1. LiCs$_2$As (Cmcm): DFT-HSE06 computed E$_g$ 1.43 eV
2. Cd$_2$Ba$_3$O$_3$S$_2$ (R3m): DFT-HSE06 computed E$_g$ 3.17 eV
3. 2H-niobium disulfide: DFT-HSE06 computed E$_g$ 0.00 eV; vs measured: band gap 0 eV (a metal, no gap)
4. AlMgKF$_6$ (Imma): DFT-PBE computed E$_g$ 6.35 eV
5. potassium phosphide (P6$_3$/mmc): DFT-HSE06 computed E$_g$ 0.84 eV
6. NiTc2O6 (P42/mnm): r2SCAN+U computed E$_g$ 0.00 eV
7. Sr$_{11}$Ba$_9$O$_{20}$ (R$\bar{3}$m): GW (G0W0@r2SCAN) computed E$_g$ 4.72 eV
8. Ta$_2$ScC$_3$ (I4/mmm): DFT-r2SCAN computed E$_g$ 0.00 eV
9. TlSe-type thallium indium diselenide: DD-RSH-CAM with spin-orbit coupling computed E$_g$ 1.01 eV; vs measured: band gap 1.2 eV (indirect)
10. strontium molybdate (F$\bar{4}$3m): DFT-r2SCAN computed E$_g$ 5.03 eV
11. KNaSeF6 (P312): DFT-HSE06 computed E$_g$ 5.81 eV
12. Al$_2$Ga$_2$CaBa$_2$ (Immm): DFT-r2SCAN computed E$_g$ 0.00 eV
13. silver hydrosulfide (Aem2): DFT-r2SCAN computed E$_g$ 2.22 eV
14. NiPt3O6 (Cmmm): DFT-HSE06 computed E$_g$ 1.08 eV
15. nordenskiöldine (CaSnB$_2$O$_6$): r2SCANh computed E$_g$ 5.76 eV
16. YLiSe$_2$ (P3m1), start: r²SCAN: GW (G0W0@r2SCAN) computed E$_g$ 3.74 eV
17. BaLi$_2$As$_2$ (I4/mmm): r2SCAN+rVV10 computed E$_g$ 0.34 eV
18. Na2MgS2 (P-3m1): DFT-HSE06 computed E$_g$ 3.41 eV
19. VLiCl$_3$ (P6$_3$22): DFT-HSE06 computed E$_g$ 4.37 eV
20. gold(I) chloride (Ibam): DFT-HSE06 computed E$_g$ 3.15 eV
21. Mn$_6$Ni$_5$K$_6$O$_{23}$ (P1): r2SCAN+U computed E$_g$ 0.92 eV
22. NbBS (P6$_3$/mmc): r2SCAN+rVV10 computed E$_g$ 0.00 eV
23. BaSiH$_2$ (Pnma): DFT-HSE06 computed E$_g$ 0.05 eV
24. BiMg$_2$O$_6$P (Cmcm): HSEsol computed E$_g$ 5.04 eV
25. CsCl$_5$ (I4/mmm): DFT-HSE06 computed E$_g$ 3.21 eV
26. Rh$_3$P (Cmcm): DFT-r2SCAN computed E$_g$ 0.00 eV
27. TlLiTeCl$_6$ (P312), start: HSE06: GW (G0W0@HSE06) computed E$_g$ 4.30 eV
28. PdK$_2$I$_6$ (I4/mmm): DFT-HSE06 computed E$_g$ 0.60 eV
29. Mg5TeO6(TeO3)2 (P1): r2SCAN+rVV10 computed E$_g$ 3.70 eV
30. ThCs$_2$F$_6$ (P$\bar{3}$1m): DFT-HSE06 computed E$_g$ 8.03 eV
31. Cs2LiInF6 (P63mc): DFT-HSE06 computed E$_g$ 7.67 eV
32. AuLiCs$_2$Cl$_6$ (C2/m): DD-r2SCANH with spin-orbit coupling computed E$_g$ 2.96 eV